Computed values

According to MACE-MPA-0 (machine-learned potential), YLuO₃ [P3̄m1] (SL with (m, n) = (2, 2)) has a compression modulus of 157 GPa.

At the PET-OMAD-S (machine-learned potential) level, alpha-titanium shows an atomic volume of 17 Å³/atom. Experimentally, Ti (P63/mmc) has a volume of 17.66 Å³/atom (diffraction).

According to HSE06@PBE, Zn₂STe [P4̄m2] has a calculated band gap of 1.9 eV. In the lab, ZnS0.5Te0.5 (alloy) shows a band gap of 2.36 eV.

According to GGA-PBEsol, VCo₂Sn [Fm3̄m] has a largest atomic spin magnetic moment of 1.015 μB.

At the PBE+D3(BJ) level, a sheet of Ga₂SeS (180°-twisted bilayer, Se-on-Ga stacking) (remark: doubtful) shows a valence band maximum below the vacuum level of 6.0 eV.

According to HSE06@PBE, a sheet of WSTe (remark: doubtful) has a valence band maximum below the vacuum level of 4.6 eV.

At the GGA-PBE level, Y4AlInN6 [Pmmm] (1 + 1 superlattice) shows a mean Al–neighbor distance (6 nearest neighbors) of 2.303 angstrom.

According to DFT-LDA, Heusler Co2FeGe [Fm-3m] (remark: doubtful) has a mean density of states in a window of roughly ±0.4 eV centred on E_F of 0.861 states/eV per atom and a DOS spin polarization near E_F of -47.88 %.

According to PET-MAD-S 1.6 (machine-learned potential), ThNCl (thorium nitride chloride) [P4/nmm] has a compression modulus of 82 GPa.

At the r2SCAN meta-GGA level, AgCuNiIn [P4/mmm] (SL with (m, n) = (1, 1)) shows a ΔH_f of 0.0 eV atom⁻¹.

According to optB86b-vdW, a sheet of HfSe₂ (hafnium diselenide) (parallel bilayer, Se-on-Se stacking) has an electron affinity of 5.7 eV.

At the GGA-PBEsol level, CuAu-ordered GaAlAs₂ [P4̄m2] (remark: doubtful) shows an average electron effective mass of 0.08 m_0.